First-principles data

Ge2BiGaTe5 in P3m1, P3m1 order with 20% unlike pairs | DFT-HSE06 (remark: doubtful: the step to a band edge, which was taken from another method's bands, may not hold here) | calculated VBM–CBM gap 0.00 eV
Pb2TeSeO6 in Pm | PBE0@PBE | calculated VBM–CBM gap 4.25 eV
InAlO3 in No. 146 | HSE06@PBE | calculated VBM–CBM gap 3.78 eV
MgGeO3 in No. 8 | DFT-PBEsol (remark: doubtful: the gap is so narrow that the bands may be crossed or inverted) | calculated VBM–CBM gap 0.13 eV; vs experimental value: MgGeO3 (Pbca): optical gap 5.68 eV (polycrystal, 295 K, diffuse reflectance)
ZrSiC2 in No. 156, +1% [1-100] uniaxial strain | HSE06@PBE | calculated VBM–CBM gap 1.43 eV
MgZnO2 in No. 166, +1% [0001] uniaxial strain | HSEsol | calculated VBM–CBM gap 3.95 eV; vs experimental value: Mg0.5Zn0.5O (alloy): band gap 4.5 eV (film)
In4S3Te3 in No. 12 | PBE+D3(BJ) | calculated VBM–CBM gap 0.00 eV
galena (PbS) in No. 225 | WC | calculated VBM–CBM gap 0.19 eV; vs experimental value: band gap 0.42 eV (NaCl type)
Na2FCl in No. 123 | HSE06@PBE | calculated VBM–CBM gap 6.96 eV
BiSbTe3, sheet, -1% biaxial strain in its plane | PBE0@PBE (remark: doubtful: the step to a band edge, which was taken from another method's bands, may not hold here) | calculated VBM–CBM gap 1.78 eV
double perovskite Ba2CaTeO6, 3 GPa | PBE0@PBE | calculated VBM–CBM gap 6.16 eV
GeSi3 in No. 156, 0.5 GPa | DFT-PBEsol | calculated VBM–CBM gap 0.27 eV
PtPdSe4 in No. 14, +1% biaxial strain in (001), no Poisson relaxation | rev-vdW-DF2 (remark: doubtful: the gap is so narrow that the bands may be crossed or inverted) | calculated VBM–CBM gap 0.04 eV
HfCoNiSi2 in No. 119, sheared by +1.5% between the [100] and [001] axes | DFT-PBEsol | calculated VBM–CBM gap 0.00 eV
NiAl2 in No. 139, sheared by +2.25% between the [001] and [100] axes | DFT-PBE | calculated VBM–CBM gap 0.00 eV
HfPtS4 in No. 10, +3% [100] uniaxial strain | GW (G0W0 from PBE) | calculated VBM–CBM gap 1.53 eV